Crystal & Symmetry & System & Method & Remark & Result & experiment \\
\hline
zinc-blende InP & F-43m & at 4 GPa & PET-MAD-S 1.6 (machine-learned potential) & - & cell volume per atom 24 Å³/atom & InP (F-43m) at ambient pressure: volume = 25.03 Å³/atom (diffraction) \\
B2 LuZn & Pm-3m & - & LDA+SOC & - & D(E) averaged from about 0.2 eV below to about 0.2 eV above EF 0.905 states/eV per atom; average vF 3.683 10⁵ m/s & - \\
Mg5Cd & P-62m, hexagonal & - & PET-OMAD-S (machine-learned potential) & - & G_VRH 19.55 GPa; Young's modulus (Voigt–Reuss–Hill average) 50.26 GPa; highest Γ-point phonon frequency of the simulation cell 251.8 cm-1; enthalpy of mixing ΔH_mix with respect to pure P63/mmc cadmium and P63/mmc magnesium -50.28 meV per atom; Poisson's ratio (Hill) 0.285; polycrystalline longitudinal elastic wave velocity vl 4.655 km s⁻¹ & - \\
Na3LiH4 & Pm-3m, cubic & - & DFT-PBE & doubtful: the cell and its end members may not have kept one structure & ΔH_mix relative to LiH (Fm-3m) and NaH (Fm-3m) 43.89 meV per atom & - \\